Simulation summary

- CrPS3 (C2/m): HSE calculated minimum direct band gap 0.77 eV
- lithium tellurate (Li2TeO4) (P4122): r²SCANh calculated minimum direct band gap 4.32 eV, bandgap calculated with spin–orbit coupling (SOC) 4.33 eV, crystallographic density Dx 4.55 g cm⁻³, E_hull (compound itself excluded from the hull) -49 meV atom⁻¹ [measured: density = 4.48 g/cm³ (tetragonal, distorted inverse spinel, measured density)]
- Li2Tl2GeTe4 (Ibam): HSE calculated minimum direct band gap 1.29 eV
- Hf2N2Se (P-3m1): HSE calculated minimum direct band gap 2.83 eV
- orthorhombic Sr2Si (Pnma): HSE calculated minimum direct band gap 0.82 eV, bandgap calculated with spin–orbit coupling (SOC) 0.82 eV
- CdInSbTe (R3m): HSE calculated minimum direct band gap 0.73 eV
- Ga4GeSb2Te (I-42m): HSE calculated minimum direct band gap 0.91 eV, bandgap calculated with spin–orbit coupling (SOC) 0.69 eV
- Cd2BeTe3 (Cmc21): HSE calculated minimum direct band gap 2.26 eV, bandgap calculated with spin–orbit coupling (SOC) 1.96 eV, crystallographic density Dx 5.64 g cm⁻³, E_hull (compound itself excluded from the hull) 22 meV atom⁻¹
- natisite-type Li2TiGeO5: HSE calculated minimum direct band gap 5.84 eV
- Cu2MgSiTe4 (I-42m): HSE calculated minimum direct band gap 1.67 eV, bandgap calculated with spin–orbit coupling (SOC) 1.43 eV, crystallographic density Dx 5.11 g cm⁻³, E_hull (compound itself excluded from the hull) -2 meV atom⁻¹
- BeP2N4 (R-3): HSE calculated minimum direct band gap 5.91 eV, crystallographic density Dx 3.27 g cm⁻³, E_hull (compound itself excluded from the hull) -102 meV atom⁻¹
- CaSc2Te4 (P2/m): HSE calculated minimum direct band gap 0.91 eV, bandgap calculated with spin–orbit coupling (SOC) 0.61 eV
- TiSn4O10 (P-1): HSE calculated minimum direct band gap 3.78 eV, bandgap calculated with spin–orbit coupling (SOC) 3.79 eV, crystallographic density Dx 6.47 g cm⁻³, E_hull (compound itself excluded from the hull) 25 meV atom⁻¹
- Na3BP2 (P21/c): HSE calculated minimum direct band gap 2.78 eV
- AgCdGaTe3 (Cm): HSE calculated minimum direct band gap 0.75 eV
- antiperovskite Ca3SbN: HSE calculated minimum direct band gap 1.10 eV, bandgap calculated with spin–orbit coupling (SOC) 0.97 eV, crystallographic density Dx 3.73 g cm⁻³, E_hull (compound itself excluded from the hull) -144 meV atom⁻¹
- Cu2NiSnO4 (P2/m): r²SCAN calculated minimum direct band gap 1.00 eV
- InAl2P3 (Cc): HSE calculated minimum direct band gap 2.50 eV
- cubic aluminum nitride (F-43m): r²SCAN calculated minimum direct band gap 4.89 eV [measured: AlN (F-43m): smallest direct gap = 5.93 eV (film, spectroscopic ellipsometry)]
- ordered Hf0.5Ti0.5O2 (P21212): HSE calculated minimum direct band gap 4.38 eV, bandgap calculated with spin–orbit coupling (SOC) 4.38 eV, crystallographic density Dx 7.19 g cm⁻³, E_hull (compound itself excluded from the hull) 56 meV atom⁻¹ [measured: Hf0.5Ti0.5O2 (Pbcn): density = 7.21 g/cm³; Hf0.5Ti0.5O2 (orthorhombic, Pbcn): optical gap = 3.42 eV (nanostructure, nanocrystalline sputtered film, allowed indirect transition, optical transmission)]
- delafossite CuInO2 (R-3m): HSE calculated minimum direct band gap 2.64 eV
- Mg6GeO8 (Fm-3m): HSE calculated minimum direct band gap 6.23 eV, crystallographic density Dx 3.91 g cm⁻³, E_hull (compound itself excluded from the hull) 10 meV atom⁻¹
- KNd2NbO6 (P21/c): HSE (remark: 4f levels left out) calculated minimum direct band gap 5.24 eV
- Ga2Ge2O7 (P21/c): HSE calculated minimum direct band gap 4.55 eV, bandgap calculated with spin–orbit coupling (SOC) 4.55 eV
- As2Te2S (R-3m): HSE06+D3 calculated minimum direct band gap 0.84 eV, crystallographic density Dx 6.14 g cm⁻³, E_hull (compound itself excluded from the hull) 18 meV atom⁻¹
- GeSb2O5 (Cmc21): HSE calculated minimum direct band gap 3.64 eV, bandgap calculated with spin–orbit coupling (SOC) 3.63 eV, crystallographic density Dx 5.57 g cm⁻³, E_hull (compound itself excluded from the hull) 64 meV atom⁻¹
- PbZrO4 (I41/a): HSE calculated minimum direct band gap 3.03 eV
- ZnAlAsS (R3m): HSE calculated minimum direct band gap 2.30 eV, bandgap calculated with spin–orbit coupling (SOC) 2.20 eV
- thallium(I) borohydride (TlBH4) (F-43m): r²SCAN0 calculated minimum direct band gap 5.78 eV, bandgap calculated with spin–orbit coupling (SOC) 5.35 eV, crystallographic density Dx 4.64 g cm⁻³, E_hull (compound itself excluded from the hull) 4 meV atom⁻¹
- TaWO5 (P-1): r²SCAN+U calculated minimum direct band gap 1.39 eV
- Cs2Te3 (Pnma): HSEsol calculated minimum direct band gap 1.55 eV, bandgap calculated with spin–orbit coupling (SOC) 1.40 eV, crystallographic density Dx 4.98 g cm⁻³, E_hull (compound itself excluded from the hull) 5 meV atom⁻¹
- CuInSiSe4 (I-4): HSE calculated minimum direct band gap 2.15 eV